According to r²SCAN, the (101) surface of AcInSi [Imma] has a work function of 2.47 eV.
At the r²SCAN level, the (20-21) surface of MgAu9 [P-3m1] shows a work function of 4.92 eV.
According to GGA-PBE, the (001) surface of VMn [P4/nmm] (no spin) has a surface energy of 3.13 J/m².
At the r²SCAN level, cubic WC shows a density of 15.64 g/cm³, a cohesive energy of 7.48 eV/atom and a states at Fermi level of 0.498 per eV per atom. As measured, WC (hexagonal, P-6m2) has a cohesive energy of 8.31 eV per atom (atomization energy from thermochemical data at 298 K). As measured, WC (phase not stated) has a density of 15.6 g/cm³ (ceramic, hot-pressed, W2C second phase present, Archimedes water immersion).
At the r²SCAN level, RhVO4 [Pnma] shows a formation energy of -1.86 eV per atom.
According to r²SCAN+rVV10, half-Heusler ZrPdPb [F-43m] has a volume of 22.0 Å³ per atom.
At the PBEsol level, SiO2: α-quartz with 1 B, 1 Na and 1 H added, and 1 O removed, in charge state +2, structure 3ea1fd shows an energy from the start of -0.27 eV.
According to r²SCAN (Freysoldt), vacant triply coordinated oxygen site next to a single Sn atom in HfO2 with Δμ(O) set to −3.9 eV has a depth of the first electron of 2.06 eV, a relaxation energy of the first electron of 1.53 eV, a correlation energy U of -0.531 eV and a binding energy of 0.379 eV.
At the r²SCAN level, DyVO4 [I41/amd] shows a volume of 13.2 Å³ per atom. Experiment gives it a volume of 13.42 Å³/atom (diffraction).
According to HSE (33% exact exchange) with PBEsol spin-orbit shift, Cd-doped GaSb (10^20.45 cm⁻³) grown at 700 °C with an anion share of 0.75 has an acceptor level of 0.0128 eV.
According to r²SCAN+rVV10, 2H-PbI2 has a density of 6.03 g/cm³, an energy above competing phases of -732 meV/atom and a cohesive energy of 2.74 eV/atom. As measured, it has a density of 6.16 g/cm³ (2H) and a cohesive energy of 2.02 eV per atom (heats of formation).
At the r²SCAN level, monoclinic NaSb2F7 [C2] shows a theoretical band gap of 4.81 eV.
At the r²SCAN level, the (001) facet of tetragonal EuNi2Sb2 [I4/mmm] shows a barrier to splitting adsorbed H2 in r2SCAN of 0.78 eV, a barrier to splitting gaseous H2 in r2SCAN of 0.67 eV, an energy of H2's fragments side by side in r2SCAN of 0.17 eV, a transition-state energy for splitting H2 in r2SCAN of 0.67 eV and an adsorption energy of whole H2 in r2SCAN of -0.11 eV.
According to LDA against the same mixture, hexagonal Hf5GaGe3 [P63/mcm] (compare: mixture) has an energy in LDA above the mixture of its competing phases of 29 meV per atom.
At the r²SCAN+rVV10 level, the (110) facet of cubic BaPtGa [P213] shows a surface energy of 0.84 J/m².
At the r²SCAN, with faces that a learned potential relaxed and DFT didn't level, rhombohedral Sm2O3 [R-3c] shows a formation energy of a 5 nm particle, from slabs that a learned potential relaxed and DFT didn't of -3.526 eV per atom.
According to HSE, KSrPSe4 [P21/m] has a theoretical least direct gap of 2.50 eV.
At the r²SCAN level, ellisite (Tl3AsS3) shows a density of 6.72 g/cm³, an energy above competing phases of 6 meV/atom and a cohesive energy of 2.97 eV/atom. Measurements on it find a density of 7.04 g/cm³ (ellisite, X-ray density, X-ray diffraction).
According to HSE06 defect energies with PBEsol corrections in mass action, cubic (3C) SiC with gallium doping of 10^18.05 cm⁻³, grown at 1400 °C and anion share 1 (remark: in holes, at the solubility limit) has a log10 of the doping limit per cm³ of 17.33.
According to r²SCAN+rVV10, LaSBr [R-3m] has a magnetic moment of 0.00 μB per atom.
At the r²SCAN level, the (001) facet of tetragonal Mg2Rh2Al [I4/mmm] (remark: on (001), nearest to Mg and Rh) shows an energy of H2's fragments side by side in r2SCAN of -0.05 eV.
According to HSE, Tl2GaAlO4 [R3] has a magnetic moment of 0.00 μB per atom.
According to r²SCAN, rhombohedral CsYS2 [R-3m] has a magnetic moment of 0.00 μB per atom.
At the LDA against the same mixture level, trigonal K3Bi4Te8 [P-3m1] (compare: mixture) shows an energy in LDA above the mixture of its competing phases of 43 meV per atom.